Crystal; Space group; Case; Functional; Remark; Result; expt.
tetragonal ZrGeO4; I41/amd; -; rigid-ion Morse (force field); -; "Voigt–Reuss–Hill shear modulus 73.34 GPa; VRH-averaged elastic modulus E 199.2 GPa; elastic tensor component C11 426.8 GPa; elastic tensor component C12 164.9 GPa; elastic tensor component C13 132.4 GPa; elastic tensor component C33 394.1 GPa"; -
monoclinic Co4AsP3Se4; Cm; -; PET-MAD-S 1.6 (machine-learned potential); -; "Voigt–Reuss–Hill shear modulus 91.57 GPa; VRH-averaged elastic modulus E 222.1 GPa; Poisson's ratio νH in the Hill approximation 0.213; polycrystalline longitudinal elastic wave velocity vl 6.202 km s⁻¹; polycrystalline transverse sound velocity 3.745 km s⁻¹; elastic Debye temperature θD 497.1 K"; -
monoclinic SrP (strontium phosphide); C2/m; -; WC; -; E_form -0.97 eV per atom; -
Ca2GaSe4; P21/c; -; r2SCAN meta-GGA; -; E_form -1.51 eV per atom; -
triclinic BaAg2HfTeS2Se; P1; -; DFT (PBEsol); -; E_form -0.98 eV per atom; -
monoclinic TaV2S3Se3; Cm; -; r2SCAN+D3(BJ); -; magnetic moment per atom 0.32 μB per atom; -
orthorhombic Os3O6Br5Cl; Fmm2; under uniaxial strain of +1% in the [100] direction; TM; -; DOS near EF (about ±0.4 eV) 0.674 states/eV per atom; -
orthorhombic Mg4NiRhRu2Sb4; I222; -; r2SCAN meta-GGA; -; calculated electronic band gap 0.00 eV; -
triclinic Ta-V-Au compound Ta3VAu2; P1; -; PET-MAD-S 1.6 (machine-learned potential); -; minimum optical phonon frequency ω_min at the Γ point (imaginary modes negative) 40.90 cm^-1; -
orthorhombic Pt-Au-Sn compound Pt7AuSn; Imm2; -; r2SCAN meta-GGA; -; E_form -0.12 eV per atom; -
AlN; Fm-3m; -0.75% uniaxial strain along [001]; TASK; -; me* 0.33 m0; -
tetragonal Ta-Co-Cu compound Ta3Co2Cu; P4/mmm; -; DFT (PBEsol); -; compression modulus 224 GPa; -
cubic Li-Rh-Ga compound Li2RhGa; F-43m; (001) in-plane biaxial strain of +2.4%, no out-of-plane cell relaxation; rev-vdW-DF2; -; "DOS near EF (about ±0.2 eV) 0.350 states/eV per atom; mean Fermi velocity ⟨vF⟩ 7.353 10⁵ m/s; energy difference ΔE with respect to the unstrained lattice 8.446 meV/atom; average of the two in-plane principal stresses (tension taken as positive) 3.896 GPa"; -
monoclinic Cs2Te5 (cesium telluride); C2/m; -; HSE06 hybrid DFT; -; calculated Eg^dir 1.405 eV; -
rhombohedral Zr2Ti2Ru3N7 (zirconium titanium ruthenium nitride); R3m; biaxial ε∥ = -0.5%, (0001) plane; r2SCAN meta-GGA; -; calculated electronic band gap 0.00 eV; -
tetragonal Re-Fe-Co compound Re3FeCo4; I4/mmm; -; AM05; -; "DOS near EF (about ±0.4 eV) 1.076 states/eV per atom; largest local magnetic moment (spin contribution) 1.891 μB"; -
monoclinic C4H12Al2B12Cl12; P21/c; at p = 2 GPa; r2SCAN+D4; -; volume per atom 13.4 Å³ per atom; C4H12Al2B12Cl12 (P21/c) at ambient pressure: volume = 15.47 Å³/atom (100 K, diffraction)
GdFeO3-type LaTiO3; -; under uniaxial strain of -1.6% in the [001] direction; PET-OMAD-S (machine-learned potential); -; volume per atom 12.2 Å³ per atom; unstrained LaTiO3 (Pnma): volume = 12.52 Å³/atom (diffraction)
Mo3VS8; Pmm2; -; vdW-DF2; -; DOS near EF (about ±0.4 eV) 0.344 states/eV per atom; -
PbHgS2; P4/mmm; on the lattice of PbCdS2; HSE06 hybrid DFT; -; calculated electronic band gap 0.00 eV; -
Ta5Mn4Ir; P4/mmm; +2.4% uniaxial strain along [110], other dimensions held; DFT (PBEsol); -; "DOS near EF (about ±0.2 eV) 0.673 states/eV per atom; energy difference ΔE with respect to the unstrained lattice 9.220 meV/atom; uniaxial normal stress (compression negative) 8.288 GPa"; -
tetragonal GdAgOTe; P4/nmm; -; DFT (PBEsol); -; magnetic moment per atom 1.75 μB per atom; -
rhombohedral ReF6 (rhenium fluoride); R-3; at the lattice parameters of MnF6; r2SCAN meta-GGA; -; magnetic moment per atom 0.14 μB per atom; -
SrIr2B2; Fddd; +4.5% biaxial strain in the (001) plane; r2SCAN meta-GGA; -; "cell length a 6.340 Å; unit cell dimension b 9.860 Å; unit-cell parameter c 10.26 Å; crystal density 10.22 g/cm³; average nearest-neighbor distance 2.317 Å; minimum first-shell distance around B 2.119 Å"; SrIr2B2 (Fddd): a = 10.723 Å (on the paper's own axes)
orthorhombic Cs-K-Zn-Pb compound CsKZnPb; Ama2; -; HSE06 hybrid DFT; -; calculated electronic band gap 0.52 eV; -
triclinic C12H18As2O5; P1; at p = 1.5 GPa; rVV10; -; "cell length a 4.479 Å; unit cell dimension b 5.572 Å; unit-cell parameter c 13.69 Å; crystal density 2.016 g/cm³; average nearest-neighbor distance 1.120 Å; avg. 1NN shell distance (As site) 1.679 Å"; -
CaNiF6; R-3; +3.6% biaxial strain in the (11-20) plane; HSE06 hybrid DFT; -; "unit-cell parameter c 14.48 Å; crystal density 3.050 g/cm³; average nearest-neighbor distance 1.837 Å; minimum first-shell distance around Ca 2.290 Å; d_max from Ca to its first coordination shell 2.324 Å; lattice strain Δd/d0 of the (11-20) planes -1.006 %"; -
hexagonal RbTlSc2Se4 (rubidium thallium scandium selenide); P-6m2; -; HSEsol; -; "calculated Eg^dir 2.585 eV; direction-averaged hole mass mh (harmonic mean) 0.539 m0"; -
orthorhombic BaYAgSe3 (barium yttrium silver selenide); Cmcm; (001) in-plane biaxial strain of +2%, no out-of-plane cell relaxation; HSE06 hybrid DFT; -; calculated Eg^dir 2.441 eV; -
monoclinic KBe2F5 (potassium beryllium fluoride); C2; under uniaxial strain of +1% in the [001] direction; DFT (PBEsol); -; calculated Eg^dir 7.307 eV; -
trigonal Zn3SiO2F6; P-3m1; -; rev-vdW-DF2; -; volume per atom 12.6 Å³ per atom; -
monoclinic IrRhSi2 (iridium rhodium silicide); P21/m; biaxial ε∥ = +0.5%, (010) plane; optB88-vdW; doubtful: the average over energy may be far from the value at the Fermi level itself, and can even change the other way; DOS near EF (about ±0.2 eV) 0.331 states/eV per atom; -